Formula	Space group	System	observed	Method	Volume [Å³ per atom]
RhAl4	R-3m	-	-	vdW-DF2	16.6
europium disilicide	No. 139	-	EuSi2 (P6/mmm): volume = 21.24 Å³/atom (diffraction)	HSE06	26.0
CSn3	No. 156	-	-	PBEsol	22.8
SbAlO2S	No. 99	-	-	r2SCAN	14.7
Mg2K2Si2O7	No. 162	under 4.5 GPa	-	SCAN	10.8
aluminum monoxycarbide	No. 166	ε_biax = +0.75% in the (10-10) plane	-	r2SCAN	10.0
ZnSn2HgTe4	No. 12	-	-	SOGGA	27.0
Si7C	No. 6	-	-	MACE-MPA-0 (machine-learned potential)	17.7
NiLi	No. 166	-	-	r2SCAN	12.5
AuCd5Pd2	No. 65	-	-	r2SCAN+SOC	18.1
titanium arsenide	No. 187	ε_biax = -2% in the (0001) plane	-	TPSS	17.0
NbCo2Cu	Fm-3m	-1.5% biaxial strain in the (001) plane	-	r2SCAN	12.1
CaRu2S6	P-31m	-	-	HSE06	17.9
trigonal selenium	-	-	volume = 26.10 Å³/atom (diffraction)	MACE-MPA-0+D3(BJ) (machine-learned potential)	28.7
NbHf2Sb	No. 123	-	-	AM05	20.2
stannite SnCdAg2Se4	-	-	-	HSE06	28.2
zinc indium telluride	No. 111	-	-	r2SCAN	34.3
WTa5	No. 65	-	-	PET-OMAD-S (machine-learned potential)	17.3
AlSb	F-43m	+0.8% biaxial strain in the (110) plane	unstrained AlSb (F-43m): volume = 28.86 Å³/atom (diffraction)	PET-OMat-S (machine-learned potential)	30.6
Sc3Au2Zn	P4/mmm	-	-	MACE-MPA-0 (machine-learned potential)	19.4
Zr2BS MAX phase	-	-	-	LDA	15.7
SC16 gallium(III) arsenide	No. 205	-	GaAs (F-43m): volume = 22.59 Å³/atom (diffraction)	PBEsol+D3(BJ)	20.0
Pt3Rh	No. 221	-	-	PBEsol	14.6
niobium-germanium	No. 221	-	Nb3Ge (Pm-3n): volume = 17.25 Å³/atom (diffraction)	PET-MAD-S 1.6 (machine-learned potential)	17.2